Q: What does B3LYP give for zinc blende CdTe in F-43m (+2% biaxial strain in the (001) plane)?
A: The theoretical band gap is 1.7 eV.
As measured, unstrained CdTe (F-43m) has a band gap of 1.56 eV (bulk).

Q: What does DFT-HSE06 give for MgPbSe2 in R-3m?
A: The theoretical band gap is 1.2 eV.

Task: estimate the DFT-PBEsol result for SrAlGe in P-6m2.
Answer: theoretical band gap 0.0 eV
In the lab, it shows a band gap of 0 eV (a metal, no gap).

Q: What does HSE06@PBE give for CaPbS2 in P4/mmm?
A: The theoretical band gap is 0.8 eV.